DFT results

Ga3NSe3 in P-62m
functional: PET-OMat-S+D3(BJ) (machine-learned potential)
volume per atom: 27.5 A^3/atom

SnO2 in #180
functional: HSE06@PBE
calculated band-gap energy: 3.73 eV
experiment: SnO2 (P42/mnm): band gap 3.6 eV (0 K)

YGdN2 in #123
functional: DFT-PBEsol
heat of formation: -1.82 eV/atom

TiZrHfN3 in #156, biaxial ε_∥ = +1.5%, (0001) plane
functional: r2SCAN+rVV10
N(E) within ~0.2 eV of E_F: 0.342 states/eV per atom

ordered Mg0.25Cd0.5Zn0.25S in #156
functional: BLYP
electron band mass: 0.18 m₀

Sb2SSeI2 in Pmn21, +5.4% shear strain between [100] and [001]
functional: PBE+D3(BJ)
remark: doubtful
hole conductivity effective mass (directional harmonic mean): 1.055 m₀

AlPt3Na in #191
functional: SevenNet-0 (machine-learned potential)
remark: without LO-TO splitting
highest optical phonon frequency at Γ: 386 cm-1

Ni3PdSi4 in #6, at the lattice parameters of PdNi3Ge4
functional: DFT (LDA)
N(E) within ~0.2 eV of E_F: 0.302 states/eV per atom

ordered Sc0.5Al0.5N in #8
functional: DFT (r2SCAN)
electron band mass: 1.02 m₀

YScInN3 in P3m1, -3% biaxial strain in the (0001) plane
functional: DFT (r2SCAN)
relative permittivity ε_r (electronic contribution, averaged over directions): 8.217

Sr2TiSnO6 in P4mm, +2.25% biaxial strain in the (001) plane
functional: RPBE
electron band mass: 3.01 m₀

NiPt3Hf4Ge4 in #160, at the lattice parameters of Ti4Pt3NiGe4
functional: DFT-PBEsol
electron band mass: 1.12 m₀

ordered NaCl0.5Br0.5 in #123
functional: HSE06@PBE
calculated band-gap energy: 4.10 eV

ordered Mg0.5Zn0.5O in #156, ε_biax = +1.5% in the (0001) plane, all other strains zero
functional: MACE-MPA-0 (machine-learned potential)
ΔE vs. the undeformed cell: 4.907 meV/atom
average in-plane stress (tensile positive): 4.096 GPa

CaPbZr2O6 in Amm2
functional: DFT-PBEsol
heat of formation: -2.94 eV/atom

CaF2 in #225, uniaxial strain ε = -1% along [001]
functional: PBE+D3(BJ)
calculated E_g^dir: 7.483 eV
experiment: unstrained CaF2 (Fm-3m): smallest direct gap 12.1 eV (far-UV reflectance)